Compound & Space group & System & lab value & Functional & Mean atomic volume [Å3/atom] \\
\hline
monoclinic BaBiO$_3$ & C2/m, monoclinic & +1.5% uniaxial strain along [001] & unstrained BaBiO3 (C2/m): volume 16.42 Å³/atom (diffraction) & PET-OMat-S (machine-learned potential) & 17 \\